Q: What does DFT (r2SCAN) give for GaZnIr [Pmmm]?
A: The calculated density is 10.66 g/cm^3, the E_coh per atom is 4.22 eV atom⁻¹ and the N(EF) is 0.261 per eV per atom.

Task: estimate the HSE06 with spin-orbit coupling result for LiCaBi [P4/nmm].
Answer: calculated VBM–CBM gap 0.7 eV

Task: estimate the r2SCAN+rVV10 result for Si2B11O10S7 [P-3].
Answer: formation enthalpy -1.7 eV atom⁻¹

Task: estimate the r2SCAN+rVV10 result for SnSe2 [R-3m].
Answer: cell volume per atom 27 Å³ per atom
In experiments on SnSe2 (P-3m1), the volume is 25.73 Å³/atom (diffraction).

Task: estimate the a calculation of effective masses (r2SCAN on HSE06+D3's structure, without spin-orbit coupling) result for TiZrS4 [P2/m].
Answer: electron effective mass in the lightest direction 0.45 m_0, heaviest principal electron mass 1.88 m_0, DOS effective mass of electrons mde 0.78 m_0, energy separation to the next conduction band at the CBM 0.20 eV, minimum CB to CB+1 separation ΔE_min around the CBM 0.16 eV and absolute CBM offset between spin channels 0.00 eV

Q: What does DFT (r2SCAN) give for GaLi4SbO6 [C2]?
A: The calculated density is 4.76 g/cm^3, the decomposition energy ΔEd (compound minus competing phases) is -6 meV atom⁻¹ and the E_coh per atom is 4.49 eV atom⁻¹.

Task: estimate the r2SCAN+U result for Fe2O4B warwickite [P21/c].
Answer: calculated density 4.44 g/cm^3 and decomposition energy ΔEd (compound minus competing phases) 19 meV atom⁻¹

Task: estimate the AFQMC on cohesion (with the RPA's size correction) result for cubic K2CsSb.
Answer: cohesive energy from auxiliary-field quantum Monte Carlo 1.85 eV atom⁻¹ and relative correlation contribution to the cohesive energy 57 %

Task: estimate the hybrid DFT (HSE06) result for Mo3RbO8 [P-3m1].
Answer: largest site-resolved magnetic moment 1.53 μB, magnetisation μ0M 0.00 T and FM stabilisation energy against the most favourable competing order -31 meV per magnetic atom

Task: estimate the DFT (r2SCAN) result for Ga2PdLu [Cmcm].
Answer: calculated density 9.91 g/cm^3, decomposition energy ΔEd (compound minus competing phases) -35 meV atom⁻¹, E_coh per atom 4.34 eV atom⁻¹ and N(EF) 0.34 per eV per atom

Q: What does r2SCAN+U+rVV10 give for CoTl2I4 [P21/m]?
A: The cell volume per atom is 39 Å³ per atom.

Task: estimate the r2SCAN+U result for ZnNi2O4 [Imma].
Answer: largest site-resolved magnetic moment 1.67 μB, magnetisation μ0M 0.00 T and FM stabilisation energy against the most favourable competing order -102 meV per magnetic atom

Q: What does DFT (r2SCAN) give for NiCo3 [I4/mmm]?
A: The magnetic moment per atom is 1.6 μ_B/atom.

Q: What does DFT (r2SCAN) give for RuZnP [P4/nmm]?
A: The calculated density is 7.49 g/cm^3, the E_coh per atom is 4.12 eV atom⁻¹ and the N(EF) is 0.425 per eV per atom.

Q: What does hybrid DFT (HSE06) give for ZrLi2SiO5 [P4/nmm]?
A: The calculated VBM–CBM gap is 6.5 eV.

Task: estimate the r2SCAN+rVV10 result for MnNa6Se4 [P63mc].
Answer: magnetic moment per atom 0.0 μ_B/atom

Task: estimate the r2SCAN+D3 result for beta-CdO2H2.
Answer: calculated density 4.99 g/cm^3 and decomposition energy ΔEd (compound minus competing phases) -23 meV atom⁻¹
As measured, CdO2H2 (P-3m1) has a density of 4.79 g/cm³ (hexagonal).

Q: What does DFT (r2SCAN) give for CrRhPt2 [P3121]?
A: The cell volume per atom is 14 Å³ per atom.

Task: estimate the hybrid DFT (HSE06) result for PSI3 [P21/m].
Answer: calculated VBM–CBM gap 1.6 eV

Q: What does DFT (r2SCAN) give for Cs3AgO [P63/mmc]?
A: The calculated density is 4.27 g/cm^3, the decomposition energy ΔEd (compound minus competing phases) is 28 meV atom⁻¹ and the E_coh per atom is 2.23 eV atom⁻¹.

Q: What does DFT (r2SCAN) give for NiCoFeGe [Pmn21]?
A: The magnetic moment per atom is 0.0 μ_B/atom.

Task: estimate the DFT (r2SCAN) result for FeTi4P [I422].
Answer: calculated density 5.21 g/cm^3, decomposition energy ΔEd (compound minus competing phases) 125 meV atom⁻¹, E_coh per atom 5.03 eV atom⁻¹ and N(EF) 0.93 per eV per atom

Task: estimate the AFQMC on cohesion (against r2SCAN) result for AlRbAsH [P3m1].
Answer: cohesive energy correction ΔE_coh from AFQMC 0.02 eV atom⁻¹

Task: estimate the DFT (r2SCAN) result for Al2Tc [P-1].
Answer: calculated density 5.91 g/cm^3, decomposition energy ΔEd (compound minus competing phases) -17 meV atom⁻¹, E_coh per atom 5.00 eV atom⁻¹ and N(EF) 0.35 per eV per atom